{"compound": "cubic Li-Ru-Ga compound LiRuGa₂", "space_group": "Fm3̄m", "method": "DFT (PBE)", "bulk modulus [GPa]": 116}
{"compound": "CsCl-type RuZr", "method": "DFT (r2SCAN)", "bulk modulus [GPa]": 193}
{"compound": "hexagonal tungsten molybdenum nitride (W₃Mo₅N₈)", "space_group": "P6̄m2", "method": "PET-OMAD-S (machine-learned potential)", "bulk modulus [GPa]": 354}
{"compound": "monoclinic yttrium aluminum nitride (Y₇AlN₈)", "space_group": "Cm", "method": "MACE-MPA-0+D3(BJ) (machine-learned potential)", "bulk modulus [GPa]": 116}
{"compound": "hexagonal mercury zinc telluride (HgZnTe₂)", "space_group": "P6₃mc", "method": "DFT (PBE)", "bulk modulus [GPa]": 38}
{"compound": "tetragonal lithium cadmium tantalum oxide (Li₂CdTa₂O₇)", "space_group": "I4/mmm", "method": "MACE-MPA-0 (machine-learned potential)", "bulk modulus [GPa]": 118}
{"compound": "B2NP", "space_group": "P-6m2", "method": "optB88-vdW", "bulk modulus [GPa]": 90}
{"compound": "SrCdO2", "space_group": "R-3m", "method": "SevenNet-l3i5 (machine-learned potential)", "bulk modulus [GPa]": 93}
{"compound": "TiSiO4", "space_group": "Cmmm", "method": "DFT (PBEsol)", "bulk modulus [GPa]": 257}
{"compound": "cubic La-Ga compound LaGa₃", "space_group": "Pm3̄m", "method": "DFT (r2SCAN)", "bulk modulus [GPa]": 64}
{"compound": "HfTiTaN3", "space_group": "P-3m1", "method": "PET-OMAD-S (machine-learned potential)", "bulk modulus [GPa]": 277}
{"compound": "Ru2NiSi6", "space_group": "Immm", "method": "SevenNet-l3i5 (machine-learned potential)", "bulk modulus [GPa]": 171}
{"compound": "trigonal CaH₂O₂", "space_group": "P3̄m1", "method": "DFT (LDA)", "bulk modulus [GPa]": 51, "measured": "bulk modulus = 37.8 GPa (powder, static compression)"}
{"compound": "tetragonal Pd-Ag-Cu compound PdAgCu₂", "space_group": "P4/mmm", "method": "PET-OMAD-S (machine-learned potential)", "bulk modulus [GPa]": 149}
{"compound": "monoclinic CN₅Nb₃Ta₃", "space_group": "Cm", "method": "MACE-MPA-0 (machine-learned potential)", "bulk modulus [GPa]": 332}
{"compound": "gamma-AlTi", "method": "DFT (PBE)", "bulk modulus [GPa]": 115, "measured": "AlTi (γ, P4/mmm): bulk modulus = 111 GPa"}